RaSiI6 in C2/c, No. 15
functional: HSE06
theoretical direct gap Eg^dir: 1.60 eV

ScCr3S6 in R3, No. 146
functional: r²SCAN
theoretical direct gap Eg^dir: 1.01 eV

HfOS (hafnium oxysulfide) in P213, No. 198
functional: HSE06
theoretical direct gap Eg^dir: 4.78 eV

Rb2CuMnBr6 in P4/mnc, No. 128
functional: r2SCAN+U+rVV10
theoretical direct gap Eg^dir: 0.46 eV

PH3S in R3m
functional: r2SCAN+D4
theoretical direct gap Eg^dir: 4.27 eV

cubic tin(IV) oxide in Pa-3, No. 205
functional: HSE06
theoretical direct gap Eg^dir: 2.79 eV
density: 7.61 g/cm³
energy relative to competing phases: 115 meV per atom
measured: SnO2 (P42/mnm): band gap 3.6 eV (300 K, optical); SnO2 (phase not stated): density 6950 kg/m³ (tetragonal)

K2ZnS2 in Ibam, No. 72
functional: HSE06
theoretical direct gap Eg^dir: 3.81 eV
measured: optical gap 3.9 eV (powder, diffuse reflectance)

rhombohedral chromic chloride
functional: r2SCAN+rVV10
theoretical direct gap Eg^dir: 2.49 eV
measured: optical gap 1.76 eV (single crystal, low-temperature absorbance)